Simulation summary

(110) B2 caesium chloride surface, 5.8 Å film | TPSS | VBM depth below vacuum: 5.5 eV [lab value: CsCl (Pm-3m): ionisation energy 7.71 eV (photoelectric threshold)]
monoclinic ordered Hf0.5Zr0.5Au2 in C2/m | PET-OMAD-S (machine-learned potential) | volume: 18 Å³/atom
(110) rock-salt magnesium selenide surface, 9.7 Å film | DFT (PBE) | electron affinity χ: 4.1 eV
O3-type sodium thiochromite, bromine atom occupying a sulfur lattice site, 1 in 14 | PBE+U | net spin magnetization integrated over the cell: 22 μ_B | highest spin moment of any atom: 3.441 μ_B
orthorhombic ordered Hf0.75Zr0.25N in Imm2 | DFT (PBE) | E_f: -1.7 eV per atom
tetragonal KInTe2 in I4/mcm | DFT (PBEsol) | ρ_calc: 5.097 g/cm³ | average nearest-neighbor distance ⟨d_NN⟩: 3.028 angstrom | a: 8.561 angstrom | c: 7.274 angstrom | mean bond length at the In site for 4-fold coordination: 2.826 angstrom [lab value: a = 8.52, c = 7.39 Å]
CuO (copper monoxide), sheet | DFT (PBEsol) | E_vac − E_F: 5.0 eV
ZrMoS4 in Pmma, neutral S-on-Mo antisite, 24-atom cell, from the pure elements | DFT-LDA | formation energy: 3.6 eV
(100) MnP-type ruthenium monophosphide surface, 11.0 Å film | DFT (PBE) | E_vac − E_F: 4.8 eV
AlTaO4 in Pbcn | r2SCAN meta-GGA | E_f: -3.2 eV per atom
(001) orthorhombic TiWAl surface in Fmm2, 14.0 Å film | DFT (PBEsol) | surface formation energy: 2.3 J m⁻²
trigonal In6SbAs2P3 in P31m | HSE06 hybrid DFT | calculated minimum direct band gap: 0.571 eV
(010) rhombohedral In3Al2NAs4 surface in R3m, 6.0 Å film | PBE+D4 | VBM depth below vacuum: 5.0 eV
TaPbSe2 in P-6m2, (11-20) surface, 10.2 Å film | DFT-LDA | average nearest-neighbor distance ⟨d_NN⟩: 2.626 angstrom | vertical distance between the film's topmost and bottommost nuclei: 8.810 angstrom | minimum nearest-neighbour distance: 2.441 angstrom
CsCl-type MgPd in Pm-3m, neutral palladium-site vacancy, 32-atom cell | r2SCAN meta-GGA | density of states within about 0.4 eV of the Fermi energy: 0.348 states/eV per atom
TiRu2Al in P4/mmm, Ag substituting for Ru, 25% Ag | DFT (PBEsol) | a: 3.055 angstrom | c: 6.081 angstrom | mean dopant-site bond length (CN = 8): 2.683 angstrom | relative variation of the volume per atom: 3.805 %
Ti2GeSi3 in C222, Ni substituting for Si (next to 3 Ge, 6 Si and 5 Ti), 1 in 12 | DFT (PBEsol) | density of states within about 0.4 eV of the Fermi energy: 0.532 states/eV per atom
Co3Al8 in C2/m, (100) surface, 8.1 Å film | DFT-LDA | average nearest-neighbor distance ⟨d_NN⟩: 2.390 angstrom | vertical distance between the film's topmost and bottommost nuclei: 7.554 angstrom | minimum nearest-neighbour distance: 2.341 angstrom
CsLaCdN2 in Cmc21, (100) surface, 3.7 Å film | DFT (PBE) | VBM depth below vacuum: 1.5 eV
(100) orthorhombic nickel monogermanide surface, 5.4 Å film | DFT (PBE) | surface formation energy: 1.5 J m⁻²
cubic cesium calcium tribromide | DFT (PBE) | average ε_∞: 2.975 | n_avg (long-wavelength limit, mean over directions): 1.725 | optical birefringence (extraordinary minus ordinary): 0.000
cubic PdSe2 (palladium diselenide) in Pa-3, (010) slab, 12.5 Å film | PW91 | density of states within about 0.2 eV of the Fermi energy: 0.457 states/eV per atom
monoclinic Li2Al2SeS3 in Pm | DFT (PBE) | G_VRH: 17.28 GPa | Young's modulus (Voigt–Reuss–Hill average): 44.28 GPa | max. Γ phonon freq. (computed cell): 551.1 cm^-1 | enthalpy of mixing ΔH_mix from the R3m end members LiAlS2 and LiAlSe2: -14.57 meV per atom
β-manganese(II) pyrovanadate in C2/m, neutral oxygen-site vacancy (2-fold site), 33-atom cell | DFT (PBEsol) | net spin magnetization integrated over the cell: 32 μ_B | highest spin moment of any atom: 4.589 μ_B
AgCuS in Cmcm | DFT (PBEsol) | volume: 18 Å³/atom [lab value: volume 18.00 Å³/atom (diffraction)]
NbWO4 in Cmmm | DFT-LDA | bulk modulus B_0: 296 GPa
monoclinic SnSi4C3Ge2 in Cm, neutral silicon-site vacancy (site 3 of 4), 30-atom cell, from the pure elements | WC (remark: doubtful: it includes the strain energy of another functional's geometry) | formation energy: 4.9 eV
(11-20) rhombohedral ordered AlP0.5As0.5 surface in R3m, 11.9 Å film | DFT (PBE) | calculated band gap E_g: 1.1 eV
CaMnBi2 in P4/nmm, (100) surface, 4.5 Å film | DFT (PBE) (remark: not the ground state) | density of states within about 0.2 eV of the Fermi energy: 0.466 states/eV per atom | highest spin moment of any atom: 3.939 μ_B
CoP in Pnma, (100) surface, 5.0 Å film | DFT (PBEsol) | surface formation energy: 2.4 J m⁻²
tetragonal Hf2V2GeSi in P4mm, neutral hafnium-site vacancy (13-fold site), 24-atom cell | DFT (PBEsol) | density of states within about 0.4 eV of the Fermi energy: 0.636 states/eV per atom
Nb2CN in R-3m | DFT-LDA | density of states within about 0.4 eV of the Fermi energy: 0.330 states/eV per atom